DFT results

PBE gives cubic perovskite SrTiO3 (remark: without LO-TO splitting) a highest-frequency Γ mode without LO–TO splitting of 509 cm-1. Measurements on it find a highest zone-centre phonon of 546 cm⁻¹ (cubic perovskite, earlier experimental reports).
PBEsol predicts that MgHgZn2O4 (Cm) has a mean atomic volume of 13.1 Å³/atom.
revPBE predicts that monoclinic IrPdGeSi (Pm, no. 6) (+2.4% biaxial strain in the (100) plane) has a D(E) averaged from about 0.2 eV below to about 0.2 eV above E_F of 0.164 states/eV per atom.
r²SCAN predicts that Ge2SSe (Pmn21) (remark: doubtful: it includes the strain energy of another functional's geometry) has a formation energy per atom of -0.23 eV per atom.
rSCAN predicts that tetragonal CdSnO2 (P4/nmm, no. 129) (remark: doubtful: it includes the strain energy of another functional's geometry) has a formation energy per atom of -1.06 eV per atom.
GFN1-xTB (tight binding) gives tetragonal GaAlP2 (P-4m2, no. 115) (+3% uniaxial strain along [100]) a mean atomic volume of 22.2 Å³/atom.
r²SCAN gives tetragonal NaBiTi2O6 (P4/mmm, no. 123) an electron band mass of 0.73 m_e.
PBEsol gives tetragonal Sr2CeWS6 (P4/mmm, no. 123) (at 2 GPa) (remark: doubtful) a net magnetic moment μ of 0.01 μB per atom.
PBEsol gives orthorhombic TiNbO4 (Cmmm, no. 65) (-3% biaxial strain in the (100) plane) a d_max from Ti to its first coordination shell of 1.962 angstrom and a strain perpendicular to the (100) plane of 1.115 %.
LDA gives D023 ZrAl3 (I4/mmm) a D(E) averaged from about 0.2 eV below to about 0.2 eV above E_F of 0.257 states/eV per atom.
PBEsol gives half-Heusler ThPtSn an electron band mass of 0.31 m_e.
PET-OMat-S (machine-learned potential) gives orthorhombic CaSn (Cmcm, no. 63) (+1% uniaxial strain along [001]) an energy difference ΔE with respect to the unstrained lattice of 0.435 meV/atom and a σ (uniaxial, tension positive) of 0.455 GPa.
PBE+D3(BJ) gives hexagonal NbWS4 (P-6m2, no. 187) (+4.5% biaxial strain in the (0001) plane) a D(E) averaged from about 0.2 eV below to about 0.2 eV above E_F of 0.487 states/eV per atom, an energy difference ΔE with respect to the unstrained lattice of 58.21 meV/atom and a ⟨σ_∥⟩ (tension positive) of 10.41 GPa.
HSE06 gives trigonal Ga2AlAs3 (P3m1, no. 156) a calculated lowest direct band-gap energy E_dir of 1.340 eV.
PET-OMat-S (machine-learned potential) predicts that chalcopyrite CdSnAs2 (I-42d) has a mean atomic volume of 29.6 Å³/atom.
GW (G₀W₀@PBE) gives TiSnS4 (P3m1) a calculated bandgap of 1.25 eV.